Benchmark for C12H16CdN2O8 (C2/m)

Volume: calculated: r2SCAN+D3(BJ)-ATM 9.489 Å³/atom; rVV10 9.58 Å³/atom; r2SCAN+D3(BJ) 9.409 Å³/atom; HSE06+D3(BJ) 9.649 Å³/atom; r2SCAN+rVV10 9.31 Å³/atom | experiment: 9.86 Å³/atom (293 K, diffraction)